Simulation summary

| Formula | Symmetry | Case | measured | Functional | Cell volume per atom [A^3/atom] |
|---|---|---|---|---|---|
| Cu6LuS8 | Fm-3m | - | - | HSE06 | 22.5 |
| CrPTe3 | C2/m | - | - | rev-vdW-DF2 | 27.0 |
| ZnPb3SSe3 | Amm2 | pressure: 1.5 GPa | - | HSE06 | 26.9 |
| ordered In0.6Ga0.4As0.6Sb0.4 | I-4m2 | -0.8% strain applied along the [100] axis | - | PBEsol | 28.3 |
| Bi2Ir2O7 | Fd-3m | -1.5% biaxial strain in the (111) plane | - | PBEsol | 12.3 |
| TaYMgSrO6 | F-43m | - | - | SCAN+rVV10 | 12.1 |
| Bi3Ag4Ca4Sb | I4mm | - | - | LDA | 24.5 |
| 1T-niobium diselenide | - | +1.2% strain applied along the [11-20] axis | unstrained NbSe2 (P-6m2): volume = 22.24 Å³/atom (diffraction) | r2SCAN+rVV10 | 22.2 |
| TaTlO4 | P2/c | - | - | SevenNet-l3i5+D3(BJ) (machine-learned potential) | 13.0 |
| In3Ga4BSb8 | P3m1 | - | - | PBEsol | 29.3 |
| BiCa2KO5 | Immm | - | - | r²SCAN | 15.4 |
| BiPd2Te3 | P-3m1 | - | - | r²SCAN | 25.7 |